First-principles data

| Crystal | Space group | Case | Method | Remark | Top optical phonon [cm-1] | experiment |
|---|---|---|---|---|---|---|
| Ti2O3 | R-3m | at 3 GPa | PBE | without LO-TO splitting | 884 | Ti2O3 (R-3c) at ambient pressure: highest zone-centre phonon 564 cm⁻¹ (298 K, Eg mode, Raman) |
| CdSSeSn | - | atomically thin sheet, strained +1.6% along both in-plane axes | PET-OMat-S (machine-learned potential) | without LO-TO splitting | 265 | - |
| trigonal PtS2 | P-3m1, no. 164 | +2% (0001) biaxial strain, out-of-plane dimension fixed | rVV10 | without LO-TO splitting | 304 | PtS2 (P-3m1): highest zone-centre phonon 343 cm⁻¹ (film, Raman) |
| cubic BaNbPt4 | F-43m, no. 216 | - | PET-OMat-S (machine-learned potential) | without LO-TO splitting | 202 | - |
| zinc-blende CdTe | F-43m, no. 216 | (001) biaxial strain, ε = -0.75% | LDA | without LO-TO splitting | 154 | unstrained CdTe (F-43m): highest zone-centre phonon 141 cm⁻¹ (Raman scattering) |
| rhombohedral InLiO6Sn2 | R3, no. 146 | - | SevenNet-0 (machine-learned potential) | without LO-TO splitting | 596 | - |
| trigonal NbSiTa | P3m1, no. 156 | - | PBE | without LO-TO splitting | 414 | - |
| orthorhombic ordered Cd0.5Zn0.5F2 | Cmmm, no. 65 | -2% [100] uniaxial strain | PBEsol | without LO-TO splitting | 495 | - |
| SrPbCl4 | R-3m | - | PET-MAD-S 1.6 (machine-learned potential) | without LO-TO splitting | 184 | - |
| ScNbC2 | P4/mmm | - | MACE-MPA-0 (machine-learned potential) | without LO-TO splitting | 623 | - |
| kotulskite (PdTe) | P63/mmc, no. 194 | - | PET-MAD-S 1.6 (machine-learned potential) | without LO-TO splitting | 157 | - |
| wurtzite CdSe | P63mc, no. 186 | - | PBE+D3(BJ) | without LO-TO splitting | 186 | - |
| tetragonal MoNbRu6 | P4/mmm, no. 123 | - | PET-OMat-S (machine-learned potential) | without LO-TO splitting | 195 | - |
| orthorhombic GeO3Sn | Amm2, no. 38 | - | LDA | without LO-TO splitting | 727 | - |
| rhombohedral ordered In0.5Sc0.5N | R3m, no. 160 | - | PBEsol | without LO-TO splitting | 587 | - |
| tetragonal MgO3Zn2 | I-4m2, no. 119 | (001) biaxial strain, ε = -2.4% | SevenNet-l3i5 (machine-learned potential) | without LO-TO splitting | 590 | - |